Calculated properties

Sc$_6$PdSi$_2$ (P31m) by r²SCAN+SOC (remark: doubtful: the cell's symmetry or starting geometry may have kept it from a lower structure) → near-Fermi-level density of states (DOS, window half-width ≈ 0.4 eV) 1.203 states/eV per atom
FeZrBr$_6$ (C2/m), substitutional sulfur on the bromine site (S$_\text{Br}$) (site 2 of 2), 1 in 24 by rVV10 → energy of substitution 1.48 eV
beta-molybdenum diboride, substitutional iron on the molybdenum site (Fe$_\text{Mo}$), 1 in 8 by DFT (PBEsol) → energy of substitution 1.45 eV
ZrCo2As2 (P4/nmm), (100) surface, 5.9 Å film by r2SCAN meta-GGA (remark: doubtful) → electron work function 4.39 eV
hexagonal gallium monosulfide, substitutional iodine on the sulfur site (I$_\text{S}$), 1 in 16 by mTASK → theoretical width of the largest electronic gap close to E$_F$ 1.742 eV, theoretical occupied-unoccupied gap 0.000 eV; vs experiment: undoped GaS (P63/mmc): band gap = 2.5 eV
Hf$_2$TaS$_3$Se$_3$ (P3m1), neutral vacancy on the selenium sublattice (V$_\text{Se}$) (site 3 of 3), 36-atom cell, from the pure elements by r²SCAN+D3(BJ) → defect formation energy 3.95 eV
AuAsO$_4$ (I$\bar{4}$) by r2SCAN meta-GGA (remark: doubtful) → hole conductivity effective mass (directional harmonic mean) 3.749 mₑ
Pd$_{12}$CuIn$_3$ (P4/mmm), substitutional tin on the indium site (Sn$_\text{In}$) (site 1 of 2), 1 in 6 by DFT-LDA → near-Fermi-level density of states (DOS, window half-width ≈ 0.4 eV) 0.789 states/eV per atom
Zr$_4$NbN$_5$ (R$\bar{3}$m), neutral hydrogen at an interstitial site (H$_\text{i}$), 30-atom cell, from the pure elements by SevenNet-l3i5 (machine-learned potential) → defect formation energy 1.19 eV
Sn3Br2I4 (P-3m1), Se substituting for Br, 25% Se by rVV10 (remark: doubtful: the moment doesn't fit the electron count, so bands are partly filled on this k-mesh) → total magnetization of the cell 0.520 μ_B, maximum site-projected spin moment 0.228 μ_B
Ba$_2$MnCrP$_4$O$_{14}$ (P1) by SevenNet-0 (machine-learned potential) → modulus of rigidity (Hill average) 20.23 GPa, isotropic Young's modulus in the Voigt–Reuss–Hill (VRH) scheme 53.00 GPa, maximum zone-centre phonon frequency ω$_{max}$ of the modelled cell 1153 cm^-1, ΔH$_{mix}$ relative to BaCrP$_2$O$_7$ (P$\bar{1}$) and BaMnP$_2$O$_7$ (P$\bar{1}$) 0.079 meV/atom, polycrystalline Poisson's ratio ν (Hill average) 0.310, polycrystalline longitudinal elastic wave velocity v$_l$ 4.306 km/s
Ca$_2$Mg$_3$Y (P4/mmm), (110) surface, 8.1 Å film by HSE06 hybrid DFT → electron work function 3.27 eV
Ba2Au6AgZn (C2/m) by DFT (PBEsol) → near-Fermi-level density of states (DOS, window half-width ≈ 0.2 eV) 0.363 states/eV per atom
Pd$_{20}$ZnCd$_3$ (I4/mmm) by MACE-MPA-0 (machine-learned potential) → speed of sound (shear waves, polycrystal) 2.015 km/s, θ$_D$ from elastic constants 268.5 K
CdZnSSe (R3m) by HSE06 hybrid DFT → theoretical width of the largest electronic gap close to E$_F$ 1.530 eV, theoretical occupied-unoccupied gap 1.530 eV; vs experiment: Cd0.5Zn0.5S0.5Se0.5 (wurtzite, P63mc): band gap = 2.45 eV (film, 300 K, optical transmission)
Ba$_2$Pb$_2$HfZr$_3$O$_{12}$ (P$\bar{4}$m2) by evGW@r²SCAN → theoretical band gap E$_g$ 3.78 eV
Sc$_4$GaC$_2$Sb (P$\bar{6}$m2) by MACE-MPA-0 (machine-learned potential) → c$_{44}$ 48.72 GPa, polycrystalline Poisson's ratio ν (Hill average) 0.238, polycrystalline longitudinal elastic wave velocity v$_l$ 5.802 km/s, speed of sound (shear waves, polycrystal) 3.404 km/s, θ$_D$ from elastic constants 430.8 K
Ti2Mo3Si3 (Ibam), (010) surface, 9.7 Å film by DFT (PBEsol) → near-Fermi-level density of states (DOS, window half-width ≈ 0.2 eV) 0.765 states/eV per atom
Ba2SrCr2O8 (R3m), neutral Ba vacancy (6-fold site), 26-atom cell, from the pure elements by DFT (PBEsol) → defect formation energy 5.07 eV
W2MoCo3 (Pmm2) by optB88-vdW → near-Fermi-level density of states (DOS, window half-width ≈ 0.4 eV) 1.198 states/eV per atom
Ag$_2$Al$_2$SSe$_3$ (C2), (100) surface, 16.3 Å film by r2SCAN meta-GGA → valence band maximum below the vacuum level 6.50 eV
MgNiIn (Pnma), (010) surface, 8.6 Å film by DFT (PBEsol) → electron work function 4.08 eV
ZrWO$_4$ (I4$_1$/amd), substitutional niobium on the zirconium site (Nb$_\text{Zr}$), 1 in 4 by GAM → near-Fermi-level density of states (DOS, window half-width ≈ 0.4 eV) 0.870 states/eV per atom
HfTiNbN$_3$ (P3m1), (11$\bar{2}$0) surface, 6.2 Å film by HSEsol+SOC → near-Fermi-level density of states (DOS, window half-width ≈ 0.2 eV) 0.270 states/eV per atom
MgTiAu4 (Cmmm), (010) surface, 8.6 Å film by DFT (PBEsol) → electron work function 5.06 eV
AuCuIn$_2$Te$_4$ (I$\bar{4}$) by vdW-DF3-opt2 → bulk modulus 47 GPa
HfZrNi$_2$Ge$_2$ (Pmn2$_1$) by PET-OMat-S (machine-learned potential) → E$_f$ -0.76 eV/atom
La$_2$Ni$_4$GaSi$_3$ (P$\bar{4}$m2), neutral antisite gallium on the nickel sublattice (Ga$_\text{Ni}$) (site 2 of 3), 30-atom cell by DFT (PBEsol) → near-Fermi-level density of states (DOS, window half-width ≈ 0.4 eV) 0.622 states/eV per atom
Hf$_2$TiGe$_2$ (P4/mbm), (100) surface, 10.3 Å film by HSE06 hybrid DFT (remark: doubtful: it includes the strain energy of another functional's geometry) → surface energy γ 2.39 J/m^2
Sr$_3$TiAl$_2$O$_9$ (P$\bar{3}$m1), neutral vacancy on the strontium sublattice (V$_\text{Sr}$) (site 1 of 2), 45-atom cell by AM05+U → near-Fermi-level density of states (DOS, window half-width ≈ 0.4 eV) 0.684 states/eV per atom
platinum (I4/mmm), (110) surface, 21.3 Å film by WC (remark: doubtful: it includes the strain energy of another functional's geometry) → surface energy γ 1.73 J/m^2; vs experiment: Pt (Fm-3m): mean surface energy = 2.28 J/m² (polycrystal)
YAg$_6$Al$_4$ (P$\bar{6}$m2) by r2SCAN meta-GGA → near-Fermi-level density of states (DOS, window half-width ≈ 0.4 eV) 0.323 states/eV per atom